DFT results

Q: What does r2SCAN+U give for Ba3 Fe1 O7 Os1 (I4mm)?
A: The computed band gap E_g is 0.68 eV.

Q: What does HSE give for Ba1 Cu1 S3 Sc1 (Cmcm)?
A: The computed direct band gap is 2.00 eV.
In the lab, it shows a band gap of 2.06 eV (powder, diffuse reflection spectroscopy).

Task: estimate the r2SCAN+rVV10 result for ordered LuI1.25Cl1.75 (C2).
Answer: average volume per atom 44.3 Å³ per atom

Task: estimate the r2SCANh result for Ca2 Ge2 Mg1 O7 (P-42_1m).
Answer: computed direct band gap 5.35 eV, ρ 3.68 g/cm3 and energy relative to competing phases 55 meV per atom

Task: estimate the GGA-PBE result for Fe4 Hf1 Si3 (R-3m).
Answer: ρ 8.61 g/cm3, energy relative to competing phases 82 meV per atom, energy of cohesion 5.44 eV atom⁻¹ and DOS at the Fermi level 0.17 per eV per atom

Q: What does r2SCAN+U give for Li2 O7 V3 (P1)?
A: The magnetic moment per atom is 0.25 μ_B/atom.

Q: What does r²SCAN give for C14 LuMg2?
A: The computed band gap E_g is 0.00 eV.

Q: What does HSE give for beta-silver(I) telluride (P2_1/c)?
A: The average volume per atom is 23.4 Å³ per atom.
In the lab, Ag2Te (P21/c) shows a volume of 22.56 Å³/atom (297 K, diffraction).

Q: What does r²SCAN give for CaCuSb (P63/mmc)?
A: The computed band gap E_g is 0.00 eV.

Q: What does r²SCAN give for B2 Be3 O9 Sc2 (P3)?
A: The incompressibility is 162 GPa.

Task: estimate the r²SCAN result for Mn4Ir6P (I4/mmm).
Answer: average volume per atom 13.9 Å³ per atom

Q: What does r²SCAN give for CrN (P42/mmc)?
A: The average volume per atom is 10.8 Å³ per atom.
In experiments on CrN (Fm-3m), the volume is 8.92 Å³/atom (diffraction).